Calculated properties

Task: estimate the DFT-HSE06 result for Mg₂Ni₃Si Laves phase.
Answer: calculated E_gap 0.00 eV

Task: estimate the DFT-HSE06 result for FrBeCl₃ [C2/m].
Answer: calculated E_gap 6.97 eV

Task: estimate the DFT-r2SCAN result for Y₅Pt₂As [I4/mcm].
Answer: calculated E_gap 0.00 eV

Task: estimate the DFT-HSE06 result for NdCuOTe [P4/nmm] (remark: 4f levels left out).
Answer: calculated E_gap 2.23 eV
Experimentally, it has a band gap of 2.26 eV (293 K, optical absorption edge).

Q: What does GW (G₀W₀@r2SCAN) give for SnGe2O6 [C2/c]?
A: The calculated E_gap is 5.16 eV.

Task: estimate the DFT-HSE06 result for CsPu₂Cl₇ [Cmmm].
Answer: calculated E_gap 3.45 eV

Q: What does DFT-HSE06 give for Hg₂CdO₂(SeO₄) [P-1]?
A: The calculated E_gap is 2.68 eV.

Task: estimate the DFT-HSE06 result for CsTiS₂ [Ama2].
Answer: calculated E_gap 1.89 eV